Calculated properties

SOGGA run on zinc tin antimonide (I-42d, #122) finished: volume = 30.7 Å³/atom
PET-MAD-S 1.6 (machine-learned potential) run on BaPdZn2In (Imm2, #44), at 2 GPa finished: volume = 22.5 Å³/atom
LDA run on Hf2PtPd (P4/mmm, #123) finished: volume = 17.3 Å³/atom
EAM (force field) run on Fe3MoAl2 (P3m1, #156) finished: volume = 13.5 Å³/atom
PBEsol run on Li2Al2Te3Se (C2, #5) finished: volume = 27.7 Å³/atom
PET-MAD-S 1.6 (machine-learned potential) run on SnGePb6 (P3m1) finished: volume = 38.3 Å³/atom
OFR2 run on YNi2Si2 (I4/mmm, #139), +2% biaxial strain parallel to (110) finished: volume = 14.9 Å³/atom; vs expt.: unstrained YNi2Si2 (I4/mmm): volume 14.97 Å³/atom (diffraction)
r²SCAN+SOC run on InGaTe (P3m1), -2% uniaxial strain along [0001] finished: volume = 27.5 Å³/atom
TM run on Co2Zn2Ge (P-3m1, #164) finished: volume = 13.1 Å³/atom
MACE-MPA-0 (machine-learned potential) run on Ni2Ag3 (R-3m, #166) finished: volume = 15.3 Å³/atom
r²SCAN+rVV10 run on VNbW2C2 (Pm) finished: volume = 12.4 Å³/atom
MACE-MPA-0+D3(BJ) (machine-learned potential) run on TeCl3 (Cm, #8) finished: volume = 32.7 Å³/atom